How well do first-principles methods describe Pb3O2I2 (Pnma)?

Volume: calculated: r2SCAN meta-GGA 29.88 Å³/atom; r2SCAN+rVV10 28.45 Å³/atom | experiment: 28.44 Å³/atom (diffraction)